Computed values

Formula, Space group, System, observed, Functional, Remark, Result
InGaAl4N6, Cm, -2% biaxial strain in the (010) plane, -, HSE06@PBE, -, theoretical smallest direct gap 3.639 eV
Ge₃Si₅, #25, +4.5% (001) biaxial strain, -, Tersoff (force field), -, volume 22.0 Å³ per atom
LiCdN, #14, -, -, DFT-PBEsol, -, elastic Debye temperature 338.4 K
BaMgTe₂O₇, #40, uniaxially strained by -1.5% along [100], "unstrained BaMgTe2O7 (Ama2): volume 14.04 Å³/atom (296 K, diffraction)", PET-OMat-S (machine-learned potential), -, volume 14.7 Å³ per atom
CaGa₂, #191, starting from the P-3m1 structure, "a = 4.31, c = 4.31 Å (AlB2 type)", DFT-PBEsol, -, density 4.669 g/cm³; mean distance to the nearest neighbour 2.727 Å; lattice constant c 3.932 Å
Ti₂CN, #123, "+1.6% strain along [100], no Poisson relaxation", -, DFT-PBEsol, -, "density of states within about 0.2 eV of the Fermi level 0.315 states/eV per atom; mean Fermi velocity 6.009 10⁵ m/s; energy relative to the unstrained cell 4.074 meV/atom; uniaxial stress, positive in tension 8.598 GPa"
CsAgO, #139, -1% (001) biaxial strain, -, DFT-HSE06, -, theoretical smallest direct gap 2.784 eV
Ca₅V₃O₁₂, #2, -, -, PBE+U, -, net moment 0.05 μB per atom
InGa₂BN₄, #8, at 10 GPa, -, LAK, -, hole mass (harmonic mean over directions) 0.569 m_e
KRbSeBr₆, #129, -, -, DFT-PBE, -, energy of formation -1.00 eV per atom
InGa₃Al₂N₆, #146, +3% (0001) biaxial strain, -, PET-OMAD-S (machine-learned potential), -, volume 12.2 Å³ per atom
MgInGe, #216, -, -, DFT (LDA), -, volume 23.2 Å³ per atom
Lu₄Ti₃O₁₂, #148, -, -, SevenNet-l3i5 (machine-learned potential), -, shear modulus (Hill average) 85.88 GPa; Young's modulus (Hill average) 218.3 GPa; elastic constant C11 336.9 GPa; elastic constant C12 164.4 GPa; elastic constant C13 100.4 GPa; elastic constant C33 161.4 GPa
ZnGaS₂Cl, #10, -, -, DFT-PBE, -, volume 21.3 Å³ per atom
GeSiO₄, #65, uniaxially strained by +2% along [010], -, rigid-ion Morse (force field), -, volume 9.0 Å³ per atom
WMo₃Te₈, #44, uniaxially strained by +2.4% along [001], -, rev-vdW-DF2, -, "energy relative to the unstrained cell 5.024 meV/atom; uniaxial stress, positive in tension 2.655 GPa"
TiCrN₂, #10, +1.5% [001]/[010] shear strain, -, MACE-MPA-0 (machine-learned potential), -, energy relative to the unstrained cell 0.743 meV/atom; shear stress 1.793 GPa
Sc₂TaVO₈, #82, -, -, PBE0+D3(BJ)-ATM, -, theoretical smallest direct gap 4.856 eV
InGaPAs, #24, uniaxially strained by -1.5% along [010], -, HSE06@PBE, -, theoretical smallest direct gap 1.094 eV
γ-GaSe, R3m, -1.5% biaxial strain in the (0001) plane, -, PBE+D3(BJ), -, "energy relative to the unstrained cell 4.185 meV/atom; mean in-plane stress, positive in tension -1.760 GPa"
NaCaAlAs₂, #47, -, -, DFT-PBE, -, density 2.723 g/cm³; mean distance to the nearest neighbour 2.783 Å; lattice constant a 4.415 Å; lattice constant b 5.089 Å; lattice constant c 6.511 Å; mean distance from the Na site to its 4 nearest neighbours 2.827 Å
Ag2AlInTe4, I-4, -0.8% biaxial strain in the (001) plane, -, DFT-r2SCAN, -, "energy relative to the unstrained cell 0.577 meV/atom; mean in-plane stress, positive in tension -0.352 GPa"
CsNaI2, P-3m1, -, -, MACE-MPA-0 (machine-learned potential), -, energy of formation -1.50 eV per atom
hexagonal Gd2O3, P-3m1, -, Gd2O3 (Ia-3): volume 15.70 Å³/atom (diffraction), DFT-PBEsol, -, volume 13.9 Å³ per atom
Cu₄OS, #215, -, -, DFT-PBEsol, without LO-TO splitting, top optical phonon 603 cm⁻¹
MnFe6Pd, P4/mmm, -, -, DFT-r2SCAN, -, density of states within about 0.2 eV of the Fermi level 0.636 states/eV per atom; spin polarisation near the Fermi level -61.72 %; largest spin moment on one atom 3.544 μB
LiAlTe₂, #38, -, -, PBE+D3(BJ), -, mean Fermi velocity 6.603 10⁵ m/s
HfMoN₂, #164, -, -, PET-MAD-S 1.6 (machine-learned potential), -, energy of formation -1.00 eV per atom
TiNbN₂, #141, -, -, DFT-PBEsol, -, energy of formation -1.80 eV per atom
BaSrHfRuO6, F-43m, -, -, DFT-PBE, -, volume 13.5 Å³ per atom
TiVO₄, #119, same cell size and shape as TiNbO₄, -, DFT-PBE, -, mean distance to the nearest neighbour 1.988 Å; mean distance from the V site to its 6 nearest neighbours 1.994 Å
YLaTa₂O₈, #5, -, -, DFT-PBE, doubtful, mean electron mass 1.37 electron masses